Simulation summary

DFT (PBEsol) run on AlB3N4 (Amm2) finished: electron effective mass = 0.62 m_e
DFT-LDA run on Fe₂USi₂ (I4/mmm, #139), biaxially strained by +2.25% in the (001) plane finished: D(E) averaged from about 0.2 eV below to about 0.2 eV above E_F = 0.866 states/eV per atom, highest spin magnetic moment among all atomic sites = 0.000 Bohr magnetons
SevenNet-l3i5 (machine-learned potential) run on CrRuP (Pnma), +0.8% biaxial strain in the (001) plane finished: volume per atom = 13.2 Å³ per atom
r2SCAN+rVV10 run on Co₇Hf₂ (C2/m, #12) finished: computed electronic band gap = 0.00 eV
hybrid DFT (HSE06) run on HgNiPtTi (I4̄m2, #119) finished: computed electronic band gap = 0.00 eV
MS2 run on ZrMnPt2 (P4/mmm) finished: net magnetization = 0.73 μB/atom
DFT (r2SCAN) run on CsCl-type RuTi, uniaxial [111] strain of -1% finished: volume per atom = 14.4 Å³ per atom; vs measured: unstrained RuTi (Pm-3m): volume 14.42 Å³/atom (diffraction)
SCAN run on PtTiZrHfS₈ (P2/m, #10) finished: hole effective mass m_h* harmonically averaged over directions = 0.439 m_e, median energy of optical transitions = 3.492 eV
PET-OMAD-S (machine-learned potential) run on AlAu₂ (C2/c, #15) finished: volume per atom = 16.3 Å³ per atom
DFT (PBEsol) run on HfV2In (P4/mmm), on the lattice of HfZr2In finished: net magnetization = 0.75 μB/atom
HSE03 run on Sn₆Mn₅ (Immm, #71), fixed Mn₅Ga₆ cell finished: net magnetization = 1.16 μB/atom
DFT (PBEsol) run on LaTeO (Cmce) finished: volume per atom = 22.9 Å³ per atom
DFT-LDA run on GaPtHfLi (F4̄3m, #216) finished: hole effective mass m_h* harmonically averaged over directions = 0.629 m_e
optPBE-vdW run on MoTa₇ (P4/mmm, #123), biaxially strained by +1% in the (001) plane finished: volume per atom = 18.1 Å³ per atom
MACE-MPA-0 (machine-learned potential) run on AgTiB (P3̄m1, #164) finished: lowest q = 0 optical phonon frequency ν_opt (minus sign if imaginary) = 63.00 cm-1
DFT (PBEsol) run on NiFeTaTi (F4̄3m, #216) (remark: without LO-TO splitting) finished: maximum zone-center phonon frequency (no LO-TO splitting) = 251 cm-1